Calculated properties

When CaIr2GaP (P4/nmm) is calculated with r2SCAN meta-GGA, the nearest-neighbour bond length d(Ir–P) is 2.29 Å, the nearest-neighbour bond length d(Ir–Ga) is 2.55 Å and the nearest-neighbour bond length d(Ca–Ir) is 3.03 Å.
We ran r2SCAN+rVV10 on C9H13FN6O3 (P-1) and found that its nearest-neighbour bond length d(H–O) is 0.98 Å, its nearest-neighbour bond length d(H–N) is 1.02 Å, its nearest-neighbour bond length d(C–H) is 1.08 Å, its nearest-neighbour bond length d(C–O) is 1.25 Å, its nearest-neighbour bond length d(C–N) is 1.32 Å and its nearest-neighbour bond length d(C–F) is 1.34 Å.
When RuZnGe4 (I4/mcm) is calculated with r2SCAN meta-GGA, the mean atomic volume is 16 Å3/atom.
When Li3TiPt4 (I4/mmm) is calculated with r2SCAN meta-GGA, the C_abs/V of a small sphere in water (400–700 nm) is 15 μm²/μm³ and the C_abs/V of a small sphere in water (700–1350 nm) is 3.0 μm²/μm³.
We ran r2SCAN+U on Rb4Ac3PuO8 (R-3m) and found that its ΔE_hull is 8 meV per atom and its ρ_calc is 7.00 g/cm^3.
We ran r2SCAN meta-GGA on Zr6Co5Cu (Immm) and found that its principal component of the electric field gradient at the copper site is 0.28 ×10²¹ V/m², its asymmetry parameter η of the Cu EFG tensor is 0.57, its absolute value of eQV_zz/h at the copper nucleus is 1.50 MHz and its highest Cu NQR frequency is 0.792 MHz.
When CaCu2Al (P6_3/mmc) is calculated with r2SCAN meta-GGA, the nearest-neighbour bond length d(Cu–Al) is 2.46 Å and the nearest-neighbour bond length d(Ca–Cu) is 2.87 Å.
When Ce7Pt3 (P6_3mc) is calculated with r2SCAN meta-GGA, the nearest-neighbour bond length d(Ce–Pt) is 2.91 Å.
We ran r2SCAN meta-GGA on Sc5Ni2Ga5 (C2/m) and found that its real relative permittivity (n² − k²) at 633 nm is 4.0 and its ε_2 at 633 nm is 19.
We ran r2SCAN meta-GGA on Y4Cu2S (C2/m) and found that its mean atomic volume is 24 Å3/atom.
When La2Au4Zn3Al (P-4m2) is calculated with r2SCAN meta-GGA, the nearest-neighbour bond length d(Au–Zn) is 2.52 Å, the nearest-neighbour bond length d(Au–Al) is 2.60 Å and the nearest-neighbour bond length d(La–Au) is 3.40 Å.
When TaNb4Pt (P21/m) is calculated with r2SCAN meta-GGA, the nearest-neighbour bond length d(Ta–Pt) is 2.77 Å and the Nb–Nb nearest-neighbor distance is 2.80 Å.
When Pt5Al (C2/m) is calculated with r2SCAN meta-GGA, the nearest-neighbour bond length d(Pt–Al) is 2.62 Å and the Pt–Pt nearest-neighbor distance is 2.72 Å.
When Sr2Ir3AgSb4 (P-4m2) is calculated with r2SCAN meta-GGA, the calculated E_g (with SOC) is 0.00 eV.
When Ag3BiO3 (I4_1) is calculated with r2SCAN meta-GGA, the effective mass of conduction electrons within the a–b plane is 2.3 m₀ and the electron effective mass along c is 1.0 m₀.
We ran r2SCAN with spin–orbit coupling on C12H9Cl2N5OZn2 (C2/c) and found that its spin splitting of the valence band is 0.00 meV, its valence-band spin-splitting coefficient α is 0.00 eV Å, its SOC-induced conduction-band spin splitting is 0.00 meV and its linear spin-splitting coefficient of the conduction band is 0.00 eV Å.
We ran r2SCAN meta-GGA on La5YAu6 (Immm) and found that its average volume of lanthanum atoms by Bader partitioning is 22.7 Å^3, its average volume of yttrium atoms by Bader partitioning is 15.7 Å^3 and its average volume of gold atoms by Bader partitioning is 30.7 Å^3.
We ran r2SCAN meta-GGA on Ta8Au (I4/mmm) and found that its mean atomic volume is 18 Å3/atom.
When Nb5Ru10AlB4 (P4/m) is calculated with r2SCAN meta-GGA, the mean atoms-in-molecules (AIM) charge on Nb is 1.35 e, the mean atoms-in-molecules (AIM) charge on Ru is -0.76 e, the mean atoms-in-molecules (AIM) charge on Al is 1.95 e and the mean atoms-in-molecules (AIM) charge on B is -0.27 e.
When Li5NiOF5 (P4/mmm) is calculated with r2SCAN+U shifted to the HSE06 gap, the static refractive index n(0) is 1.54, the high-frequency dielectric constant ε_∞ is 2.37, the 589 nm refractive index is 1.56, the long-wavelength birefringence is 0.084, the Δn at 589 nm is 0.096 and the Abbe no. is 48.
When Ba2ZnSn (Fm-3m) is calculated with r2SCAN meta-GGA, the total solar absorptance of an opaque surface is 41 %, the visible light transmittance of a 10 nm film is 22 % and the mean imaginary part of the interband dielectric function from 800 to 2500 nm is 40.
When Ca2Pd3AgAl4 (P-4m2) is calculated with r2SCAN meta-GGA, the electron occupation of the 4d subshell per palladium atom is 9.4, the E_F-referenced center of mass of the occupied Pd 4d partial DOS is -3.71 eV, the electron occupation of the 4d subshell per silver atom is 9.8, the E_F-referenced center of mass of the occupied Ag 4d partial DOS is -5.87 eV, the electron occupation of the 3p subshell per aluminum atom is 2.4 and the E_F-referenced center of mass of the occupied Al 3p partial DOS is -2.79 eV.
When Hf2ZnSi2 (C2/m) is calculated with r2SCAN meta-GGA, the mean atoms-in-molecules (AIM) charge on Hf is 1.38 e, the mean atoms-in-molecules (AIM) charge on Zn is -0.42 e and the mean atoms-in-molecules (AIM) charge on Si is -1.17 e.
When YTe (P6_3/mmc) is calculated with r2SCAN+rVV10, the mean atomic volume is 29 Å3/atom. Measurements on YTe (Fm-3m) find a volume of 28.57 Å³/atom (diffraction).
When LiAcIrO5 (C2/c) is calculated with r2SCAN meta-GGA, the net spin moment is 0.0 μ_B/atom.
When CdI2-type TiTe2 is calculated with r2SCAN+rVV10, the mean atoms-in-molecules (AIM) charge on Ti is 1.48 e and the mean atoms-in-molecules (AIM) charge on Te is -0.74 e.
When Sc5Ni2RhIn2 (P4/mbm) is calculated with r2SCAN meta-GGA, the E_f is -0.6 eV per atom.
When Co2Pd9Au (P4/mmm) is calculated with r2SCAN meta-GGA, the mean atoms-in-molecules (AIM) charge on Co is 0.61 e, the mean atoms-in-molecules (AIM) charge on Pd is -0.12 e and the mean atoms-in-molecules (AIM) charge on Au is -0.18 e.
When Sc3Pd2CuAl3 (P-62m) is calculated with r2SCAN meta-GGA, the imaginary dielectric function ε_2 (interband only) at 3 eV is 12 and the imaginary dielectric function ε_2 (interband only) at 5 eV is 8.5.
We ran r2SCAN meta-GGA on BaGeF6 (Fm-3m) and found that its bulk elastic modulus is 46 GPa.
We ran r2SCAN meta-GGA on Ba2ScAsO6 (Fm-3m) and found that its shear modulus of elasticity is 107 GPa, its E is 262 GPa, its Poisson's ratio is 0.23, its ρ_calc is 6.35 g/cm^3, its bulk modulus −V(∂P/∂V) is 162 GPa and its elastic anisotropy (universal index) is 0.14.
When Nb5Ge3C (P6_3/mcm) is calculated with r2SCAN meta-GGA, the mean atoms-in-molecules (AIM) charge on Nb is 1.07 e, the mean atoms-in-molecules (AIM) charge on Ge is -1.20 e and the mean atoms-in-molecules (AIM) charge on C is -1.72 e.